First-principles data

HSEsol predicts that a sheet of Hf2TiSnS8 (+1% uniaxial strain in its plane, at right angles to a shortest lattice vector) (remark: doubtful: the step to a band edge, which was taken from another method's bands, may not hold here) has a calculated band gap Eg of 1.40 eV.
DFT-PBE predicts that ordered Sc0.5In0.5N [Cm, #8] has a calculated band gap Eg of 1.45 eV.
DFT-PBEsol predicts that LaYRu6Si4 [Pmmm] (-1% biaxial strain in the (010) plane) has a calculated band gap Eg of 0.00 eV.
DFT-PBE predicts that Mg2MoAs2F [P-6m2, #187] has an atomic volume of 19.0 Å3/atom.
DFT (LDA) gives GeSi2N4 [Pm] (-2.4% biaxial strain in the (100) plane) (remark: doubtful) an electron effective mass m* of 0.44 m0.
PET-MAD-S 1.6 (machine-learned potential) predicts that V2Ta3C5 [C2/m, #12] has a bulk modulus of 243 GPa.
DFT-PBE gives AgNiAsCl [R3m] a density of electronic states g(E) within roughly 0.2 eV on either side of the Fermi level of 0.630 states/eV per atom and an average Fermi velocity of 3.187 10⁵ m/s.
DFT-PBE gives CoAuC2 [Amm2] a ΔHf of 0.93 eV per atom.
DFT-PBEsol predicts that NaMgAs [P4/nmm, #129] (external pressure of 2 GPa) (remark: doubtful) has a total (electronic + ionic) dielectric constant of 15.0.
DFT-PBEsol predicts that ferroelectric lithium tantalate [R3c, #161] (under biaxial strain of -1.2% in the (11-20) plane) has a cell parameter a of 5.107 Å, a c-axis length of 13.61 Å, a mass per unit volume of 7.571 g/cm³, a mean nearest-neighbour distance of 1.937 Å, a smallest first-neighbour distance of lithium of 2.008 Å and a longest Li–neighbour distance in the first coordination sphere of 2.288 Å. Measurements on unstrained LiTaO3 (3m, R3c) find a density of 7.45 g/cm³ (single crystal). Measurements on unstrained LiTaO3 (R3c) find a = 5.154, c = 13.784 Å (298 K, melt Ta/Li ratio 1.000).
DFT-PBEsol predicts that BaHfNi4Al6 [P6/mmm, #191] (uniaxial strain ε = -3% along [1-100]) has a density of electronic states g(E) within roughly 0.4 eV on either side of the Fermi level of 0.557 states/eV per atom, an energy relative to the unstrained structure of 5.277 meV/atom and a uniaxial stress (tension positive) of -4.066 GPa.
PBEsol+D3 predicts that CaMgAsBr [Pmm2, #25] (external pressure of 3 GPa) has an atomic volume of 22.7 Å3/atom.
PBE0 gives ScTaO4 [Cmmm] a calculated band gap Eg of 4.81 eV.
DFT-PBEsol predicts that Ta2VO6 [P42/mnm] (no spin) (remark: doubtful) has a relative energy vs. FM start of 462.7 meV per V atom.
SCAN predicts that Bi2PbTiO6 [Pmm2, #25] has an atomic volume of 16.8 Å3/atom.
LDA+U predicts that Pb2HfTiO6 [P4mm] has a calculated minimum direct energy gap of 2.148 eV.
DFT-r2SCAN predicts that PdPtGeSi [Pm] (-3.6% uniaxial strain along [001], other dimensions held) has a mean nearest-neighbour distance of 2.425 Å, a smallest first-neighbour distance of germanium of 2.449 Å and a longest Ge–neighbour distance in the first coordination sphere of 2.877 Å.
mBJ gives matlockite-type BaFI (uniaxial strain ε = +1.6% along [100]) a calculated minimum direct energy gap of 4.912 eV.
DFT-PBEsol predicts that B1 chromium nitride (using the VN cell parameters) has a density of electronic states g(E) within roughly 0.2 eV on either side of the Fermi level of 1.276 states/eV per atom, an average Fermi velocity of 2.217 10⁵ m/s, a spin polarization ratio near the Fermi energy of 66.20 % and a largest on-site spin moment of 2.082 μB. Experimentally, unstrained CrN (Fm-3m) has an ordered moment of 2.4 μB (for Cr, in the orthorhombic phase below the Néel point, by neutron diffraction).
SevenNet-0 (machine-learned potential) gives CoZrO3 [R3c, #161] a C44 of 56.48 GPa, a ν_VRH of 0.346, a polycrystalline longitudinal elastic wave velocity vl of 6.221 km/s, a transverse acoustic velocity vT in polycrystalline form of 3.019 km/s and an elastic-constant Debye temperature TD of 441.2 K.
PBE+D3(BJ) predicts that bismuth chloride (BiCl3) [C2/m, #12] (using the BiBr3 cell parameters) has a total (electronic + ionic) dielectric constant of 11.3.
DFT-r2SCAN gives Ga4TeSeS2 [Amm2] an energy relative to the Fmm2 ordering of -4.702 meV/atom.
PW91 gives BaSrRu2O6 [Amm2, #38] a density of electronic states g(E) within roughly 0.2 eV on either side of the Fermi level of 0.648 states/eV per atom.
DFT-PBE predicts that Cd2HgS2Se [P3m1, #156] (external pressure of 0.5 GPa) has an atomic volume of 27.4 Å3/atom.
DFT (LDA) predicts that tetragonal silicon disulfide has a cell parameter a of 5.371 Å, a c-axis length of 8.619 Å, a mass per unit volume of 2.463 g/cm³ and a mean nearest-neighbour distance of 2.129 Å. Experimentally, it has a = 5.42, c = 8.718 Å (diffraction). Experimentally, SiS2 (orthorhombic, Ibam) has a density of 2.02 g/cm³.
MACE-MPA-0 (machine-learned potential) gives Zr5CN4 [C2/m, #12] (remark: without LO-TO splitting) a top zone-centre optical mode of 523 cm^-1.
DFT-PBEsol predicts that LaBiAl2O6 [P4/mmm, #123] (using the LaYAl2O6 cell parameters) (remark: doubtful) has a hole eff. mass (directional harmonic avg.) of 1.168 m0.
r2SCAN+D3(BJ) gives Cu2InAlO4 [P-3m1, #164] an atomic volume of 11.6 Å3/atom.
DFT-PBEsol predicts that niobium phosphide (NbP) [I41md, #109] (under biaxial strain of +1% in the (100) plane) has an energy relative to the unstrained structure of 2.863 meV/atom and a direction-averaged in-plane stress σip (positive for tension) of 3.064 GPa.
DFT-r2SCAN predicts that Ga7AlN8 [Cm] has a ΔHf of -0.77 eV per atom.
optB88-vdW gives ordered PtS0.5Se1.5 [Cm, #8] (under biaxial strain of +0.8% in the (100) plane) a density of electronic states g(E) within roughly 0.2 eV on either side of the Fermi level of 0.198 states/eV per atom.
rev-vdW-DF2 predicts that In8Te2Se3S3 [Cm, #8] (remark: doubtful: the gap is so narrow that the bands may be inverted) has a hole eff. mass (directional harmonic avg.) of 0.149 m0.